DFT results

Crystal	Symmetry	System	measured	Theory	Remark	Result
cubic perovskite KMgF3	Pm-3m	Cu substituting for Mg, 1 in 7	-	DFT (PBE)	-	computed largest Eg near the Fermi energy 4.491 eV; computed HOMO-LUMO gap 0.000 eV
CdHgSeTe	P3m1, no. 156	-	-	PET-OMat-S (machine-learned potential)	without LO-TO splitting	ω_max(Γ) 161 1/cm
In3O6Sc	R3, no. 146	Cd_{In} (site 2 of 3), x_Cd = 8.33%	-	DFT-LDA	-	M_tot per cell 1 Bohr magnetons; largest atomic spin magnetic moment 0.127 Bohr magnetons
1T-HfS2	P-3m1, no. 164	two-dimensional (2D) nanosheet, 3 layers thick	-	PBE+rVV10L	-	ionization potential (IP) 6.37 eV
Cd3S4Zn	P3m1, no. 156	V_{Cd}^0 (site 3 of 3), (0001) biaxial strain ε = -2.4% (indexed on the ordered crystal's axes), 32 atoms per cell, elemental reference states	-	DFT-LDA	doubtful	E_form 3.29 eV
Ba2MoO8RuSr2	C2, no. 5	Ca_{Sr} (site 1 of 2), sublattice concentration 1/6	-	HSE06@PBE	doubtful: the step to a band edge, which was taken from another method's bands, may not hold here	computed largest Eg near the Fermi energy 1.239 eV; computed HOMO-LUMO gap 1.239 eV
Ga4NP3	P-43m, no. 215	Se_{N}, sublattice concentration 1/4	-	DFT (PBE)	-	density of electronic states g(E) within roughly 0.4 eV on either side of the Fermi level 0.083 states/eV per atom
Br2Pb	Cmce, no. 64	two-dimensional (2D) nanosheet, 3 layers thick	bulk Br2Pb (Pnma): band gap = 4.1 eV (8 K, two-photon excitation spectroscopy)	r2SCAN meta-GGA	-	computed direct gap Eg,dir 3.115 eV
Cu2NiPt	Pmm2, no. 25	(110) slab, film thickness 6.3 Å	-	DFT (PBE)	-	E_vac − EF 5.19 eV
CdSnTe2	R-3m, no. 166	Sn_{i}^0, supercell size: 28 atoms, reference: pure elements	-	PET-MAD-S 1.6 (machine-learned potential)	-	E_form 1.57 eV
HO3PSn	Cc, no. 9	two-dimensional (2D) nanosheet, 1 ML	-	r2SCAN+rVV10	-	CBM depth below vacuum 1.94 eV
HfN3TiZr	P3m1, no. 156	vanadium replacing Ti, sublattice concentration 1/4	-	DFT (PBE)	-	ΔE_sub 1.59 eV
GeO7SiY2	Cm, no. 8	V_{Y}^0, supercell size: 33 atoms, reference: pure elements	-	MACE-MPA-0+D3(BJ) (machine-learned potential)	-	E_form 14.49 eV
O4SiSn	P-421m, no. 113	(100) slab, film thickness 8.9 Å	-	HSE06@PBE	-	ionization potential (IP) 8.79 eV
O5Ta2	Pmmn, no. 59	(100) slab, film thickness 9.6 Å	O5Ta2 (phase not stated): electron affinity = 3.3 eV	DFT (PBEsol)	-	CBM depth below vacuum 3.87 eV
cubic BaZrO3	Pm-3m	Fe substituting for Zr, 25% Fe	-	PBE+U	-	computed HOMO-LUMO gap 0.000 eV
GaIn2AsSb2	P3m1	neutral In interstitial, 24-atom cell, from the pure elements	-	DFT (PBE)	-	E_form 1.24 eV
bcc Li	-	Li_{i}^0, supercell size: 54 atoms, reference: pure elements	-	DFT-LDA	doubtful: it includes the strain energy of another functional's geometry	E_form 0.48 eV
MoTe4W	Cm, no. 8	two-dimensional (2D) nanosheet, 1 ML	-	r2SCAN+rVV10	-	CBM depth below vacuum 3.82 eV
CrN2Ti	P4/mmm, no. 123	-	-	r2SCAN meta-GGA	-	net spin moment 0.65 μB/atom
ZrSnS4	P2/m	sheet, 1 layer	-	PBE+D3(BJ)	doubtful: the gap is so narrow that the bands may be inverted	effective mass of electrons 0.36 m0
CdO6Sr5	Pmmm, no. 47	La_{Sr} (site 3 of 3), sublattice concentration 1/10	-	DFT (PBE)	-	computed largest Eg near the Fermi energy 1.790 eV; computed HOMO-LUMO gap 0.000 eV
InGaAl2N4	Cm	(010) surface, 8.1 Å film	-	DFT-LDA	-	computed direct gap Eg,dir 1.402 eV
O3SrTi	Cm, no. 8	at a (11-20) biaxial strain of +0.75%	-	DFT (PBE)	-	a-axis lattice constant 5.636 angstrom; cell parameter along the b axis 5.560 angstrom; cell length c 3.981 angstrom
niggliite (PtSn)	-	(11-20) slab, film thickness 4.1 Å	-	DFT (PBEsol)	-	density of electronic states g(E) within roughly 0.2 eV on either side of the Fermi level 0.545 states/eV per atom
S2Se2VW	-	Fe_{W} in a sheet, x_Fe = 16.7%	-	DFT (PBEsol)	doubtful	E_vac − EF 5.71 eV
InSc2	P63/mmc, no. 194	(11-20) slab, film thickness 5.1 Å	-	DFT (PBE)	-	E_surf 1.10 J/m^2
In3Na2Sn3	Pmmm, no. 47	-	-	PBE+D3(BJ)	-	density of electronic states g(E) within roughly 0.4 eV on either side of the Fermi level 0.472 states/eV per atom
HfO2	P42/nmc, no. 137	(100) slab, film thickness 14.4 Å	-	PET-MAD-S 1.6+D3(BJ) (machine-learned potential)	-	E_surf 1.58 J/m^2
VNb2TaO8	Cmm2	neutral O vacancy (site 2 of 4), 24-atom cell	-	r2SCAN meta-GGA	-	density of electronic states g(E) within roughly 0.4 eV on either side of the Fermi level 0.401 states/eV per atom; DOS spin polarization near EF 25.54 %; M_tot per cell 4.885 Bohr magnetons; largest atomic spin magnetic moment 2.312 Bohr magnetons
MoRh	R-3m, no. 166	Ni_{Rh}, -1% biaxial strain in the (0001) plane (cubic {111}), 1 in 16 substituted	-	DFT (PBEsol)	-	ΔE_sub 0.43 eV
ThCr2Si2-type BaRh2As2	I4/mmm	-	-	DFT (PBE)	-	density of electronic states g(E) within roughly 0.2 eV on either side of the Fermi level 0.639 states/eV per atom